Calculated properties

compound & space group & functional & computed band gap E$_g$ [eV] & experimental value \\
\hline
sodium monosulfide & No. 160 & HSE06 & 3.31 & - \\
clinocervantite (antimony dioxide) & - & HSE06 & 3.58 & SbO2 (Pna21): band gap = 3.26 eV (powder, UV-vis absorption at room temperature) \\
Sn$_4$Sb$_3$ & No. 65 & r2SCAN+rVV10 & 0.00 & - \\
SrAl$_2$Te$_4$ & No. 97 & HSE06 & 2.21 & - \\
lithium calcium orthosilicate & No. 121 & HSE06 & 7.23 & - \\
lithium aluminum tetrafluoride & No. 123 & HSE06 & 7.69 & - \\
cadmium hydroxide bromide & No. 160 & DD-r2SCANH with spin-orbit coupling & 3.80 & - \\
MgNiSb & No. 62 & r2SCAN & 0.00 & - \\